At the PET-OMat-S (machine-learned potential) level, H₂Pd₂Th [P6/mmm, no. 191] shows an atomic volume of 13.7 Å³/atom.

According to PBE+D3(BJ), WS2 [P63/mmc] (-1.2% biaxial strain in the (0001) plane) (remark: without LO-TO splitting) has a maximum zone-center phonon frequency (no LO-TO splitting) of 443 1/cm. When unstrained WS2 (P63/mmc) is measured, the highest zone-centre phonon is 438.3 cm⁻¹ (powder, 300 K, infrared reflectance).

At the LDA level, bismuth selenoiodide [Pnma, no. 62] ([010] axis strained uniaxially by +0.8%) shows an electron effective mass m* of 0.25 m_e.

At the PET-MAD-S 1.6 (machine-learned potential) level, W₉Zr [P-6m2, no. 187] shows a ΔHf of 0.60 eV per atom.

According to PBEsol, ordered SnS₀.₅Te₀.₅ [R-3m, no. 166] has an atomic volume of 27.1 Å³/atom.

At the revTPSS level, ZnS [P3m1] shows a reciprocal of the direction-averaged inverse hole effective mass of 0.399 m_e. As measured, ZnS (phase not stated) has a hole mass of 0.58 m_e (300 K, zincblende and wurtzite not distinguished).

According to PBE, O₆PbSrTi₂ [Pmm2, no. 25] has an atomic volume of 13.9 Å³/atom.

According to MACE-MPA-0 (machine-learned potential), C₂TaTi [P4/mmm, no. 123] (in the unit cell of VTaC₂) (remark: without LO-TO splitting) has a maximum zone-center phonon frequency (no LO-TO splitting) of 635 1/cm.